Simulation summary

formula; space group; case; theory; remark; result; measured
Hf2ZrTiO8; R3m; at 4 GPa; DFT-r2SCAN; -; volume strain ε_V -1.449 %; -
ordered Ge0.25Si0.75O2; No. 12; -1.5% (100) biaxial strain; DFT-PBE; -; cell volume per atom 8.3 Å³/atom; -
Ta3W2; No. 69; -2% [100] uniaxial strain; DFT-PBEsol; -; cell volume per atom 16.7 Å³/atom; -
TeCr3O8; Pm; -; DFT-PBE; -; "electronic DOS in a window of about ±0.4 eV centered on the Fermi energy 0.320 states/eV per atom; DOS spin polarization near E_F 92.41 %; maximum local spin moment 1.892 μ_B"; -
Ta2N2PBr; Pc; -; PET-OMAD-S (machine-learned potential); -; cell volume per atom 18.7 Å³/atom; -
YScB4N6; Cm; -; DFT-r2SCAN; -; calculated energy band gap 2.47 eV; -
RuIr2NbO8; Imm2; -; DFT-PBEsol; -; E_f -1.41 eV per atom; -
WIn8SSe6; No. 156; -; r2SCAN+rVV10; -; cell volume per atom 28.0 Å³/atom; -
Pb2BaSrS6; No. 121; at a pressure of 3 GPa; DFT-PBEsol; -; cell volume per atom 26.2 Å³/atom; -
tetragonal TiSrO3; No. 140; -; MACE-MPA-0 (machine-learned potential); -; cell volume per atom 12.2 Å³/atom; volume 11.84 Å³/atom (diffraction)
ZnO; P42/mnm; +2% uniaxial strain along [001], other dimensions held; HSE06@PBE; -; calculated minimum direct energy gap 2.469 eV; unstrained ZnO (wurtzite, P63mc): band gap 3.4 eV (300 K)
PbGeO3; No. 8; -; DFT (LDA); -; cell volume per atom 14.3 Å³/atom; PbGeO3 (R-3): volume 17.08 Å³/atom (293 K, diffraction)
Al3PAsSb; No. 156; -; PBEsol+D3(BJ); -; m_e* 0.32 mₑ; -
Sn2LaKO6; No. 123; -1.5% [001] uniaxial strain; DFT-PBEsol; -; calculated energy band gap 1.56 eV; -
GaAlO3; Pmn21; -; DFT-PBEsol; doubtful; direction-averaged hole mass m_h (harmonic mean) 2.396 mₑ; -
MgPb2Se2Te; Imm2; -; GLLB-SC; -; m_e* 0.22 mₑ; -
Si2CGe; No. 160; under biaxial strain of +1.6% in the (0001) plane, other dimensions fixed; DFT-PBEsol; -; electronic DOS in a window of about ±0.2 eV centered on the Fermi energy 0.205 states/eV per atom; -
ordered Cd0.5Hg0.5Br2; -; atomically thin sheet, using the CdHgCl4 cell parameters; revPBE; -; calculated energy band gap 2.25 eV; -
Ni2GeO4; No. 227; +1.5% (001) biaxial strain; CHGNet 0.3.0 (machine-learned potential); -; "E(ε) − E(0) 2.319 meV per atom; average in-plane stress (tensile positive) 2.550 GPa"; -
BaMoS4; I41/a; -3% uniaxial strain along [001]; AM05; doubtful: the result may have an error that comes from the set-up or the analysis; m_e* 1.19 mₑ; -
WMoS2Se2; No. 187; -; DFT-PBE; -; calculated energy band gap 0.56 eV; WMoS2Se2 (alloy, P63/mmc): optical gap 1.74 eV (nanostructure, UV-Vis absorbance)
TiBaPCl; No. 160; -; PET-OMat-S (machine-learned potential); without LO-TO splitting; highest phonon wavenumber at q = 0 (without LO–TO splitting) 304 cm^-1; -
NiFe2; No. 139; -; DFT-PBE; -; "unit cell dimension a 2.489 Å; c lattice constant 11.09 Å; theoretical density 8.239 g/cm³; average nearest-neighbor distance 2.489 Å; shortest distance between nickel and a neighbouring atom 2.489 Å"; -
Ga3NPAs; No. 8; -; DFT-PBEsol; -; "minimum first-shell distance around P 2.326 Å; largest P–ligand distance in the first coordination shell 2.376 Å"; -
BaSi2; No. 191; at a pressure of 1 GPa; RPBE; -; electronic DOS in a window of about ±0.2 eV centered on the Fermi energy 0.645 states/eV per atom; -
GaAs; P63/mmc; -; DFT-PBE; -; electronic density of states at the Fermi level N(E_F) 0.458 states/eV per atom; -
GaIn5Se6; -; atomically thin sheet, both in-plane lattice constants changed by +3%; DFT-PBEsol; -; "E(ε) − E(0) 11.88 meV per atom; mean normal membrane stress (tension positive) 1.958 N/m"; -
ZrPbO3; No. 99; +1.2% (100) biaxial strain; DFT-PBE; -; calculated energy band gap 2.17 eV; -
L12 Rh3Nb; -; -; DFT-r2SCAN; -; bulk modulus B 274 GPa; -
Fe4Pd2AlBi; R3m; -; revPBE; -; net spin moment 1.39 μ_B/atom; -
rutile SnO2; No. 136; -; PBE0@PBE; -; calculated minimum direct energy gap 3.547 eV; band gap 3.5 eV (n-type electrode)
rock-salt ScN; No. 225; -; DFT-r2SCAN; -; calculated energy band gap 0.35 eV; band gap 1.2 eV (rock salt, ARPES)